formula  space group  system  method  remark  calculated band gap [eV]  expt.
LaYAl₂O₆  Imm2, #44  -  HSE  -  5.77  -
SnGeSe₂  Pmn2₁, #31  on the lattice of SnGeS2  rev-vdW-DF2  -  0.00  -
Nb₂CP  P6₃/mmc, #194  -  LDA  -  0.00  -
KIn₂CSb  P4mm, #99  -  LDA  -  0.00  -
PtNi₂GeSi₂  Pmm2, #25  at 4 GPa  GGA-PBEsol  -  0.00  -
CSn3O8  R3m  on the lattice of CTi3O8  GGA-PBEsol  doubtful  0.75  -
Ru₂GeSi  P2₁, #4  -0.8% uniaxial strain along [010]  HSE06@PBE  doubtful: the k-points may have missed a band edge, or a crossing of bands  0.27  unstrained RuSi0.5Ge0.5 (alloy, P213): band gap = 0.2 eV (electrical transport)
Al₅P₄As  I4̄, #82  -1% biaxial strain in the (001) plane  HSE06@PBE  -  2.16  -
Cs₄Au₆S₅  P31m, #157  at 0.5 GPa  r²SCAN  -  2.54  -
PbSn₄Se₅  I4/mmm, #139  +1.6% biaxial strain in the (001) plane  LAK  -  0.49  -
CdI2-type tin diselenide  -  -  GW (G0W0 from PBE)  -  0.87  band gap = 1.0 eV
orthorhombic germanium monosulfide  -  +2% uniaxial strain along [001], other dimensions held  GW (G0W0 from PBE)  -  1.58  unstrained GeS (Pnma): band gap = 1.6 eV
CdZnSSe  Pmm2, #25  -  r²SCANh  -  1.96  Cd0.5Zn0.5S0.5Se0.5 (wurtzite, P63mc): band gap = 2.45 eV (film, 300 K, optical transmission)
ZrTiGe₂O₈  Immm, #71  -  LDA  -  1.24  -
anti-CdCl2-type cesium oxide  R3̄m, #166  -2.4% biaxial strain in the (0001) plane  GGA-PBE  -  0.57  unstrained Cs2O (R-3m): band gap = 1.65 eV (powder, 4.2 K, optical absorption)
BaSrTiRuO₆  P4mm, #99  -2.25% biaxial strain in the (110) plane, other dimensions held  vdW-DF2  -  0.00  -